Q: What does r2SCAN+D4 give for Ga4SSe3 (Pmc2_1)?
A: The atomic volume is 24.0 Å3/atom.

Task: estimate the Stillinger-Weber (force field) result for CdS2Zn (P-4m2).
Answer: atomic volume 22.2 Å3/atom

Task: estimate the PET-OMat-S (machine-learned potential) result for La2O3-type N3U2.
Answer: atomic volume 13.6 Å3/atom
In the lab, it shows a volume of 13.82 Å³/atom (diffraction).

Task: estimate the PET-OMat-S (machine-learned potential) result for Al3GaN2PSb (Amm2).
Answer: atomic volume 16.8 Å3/atom

Task: estimate the HSE06+D3 result for BiSe2 (P-1) (remark: doubtful).
Answer: atomic volume 29.6 Å3/atom

Task: estimate the DFT-PBEsol result for B20 FeGe (P2_13).
Answer: atomic volume 12.1 Å3/atom
Experimentally, FeGe (P213) has a volume of 12.89 Å³/atom (diffraction).

Task: estimate the DFT-r2SCAN result for HfSc2Zn6 (P6/mmm).
Answer: atomic volume 16.8 Å3/atom

Q: What does DFT-r2SCAN give for CoFe5Rh2 (I4/mmm)?
A: The atomic volume is 12.6 Å3/atom.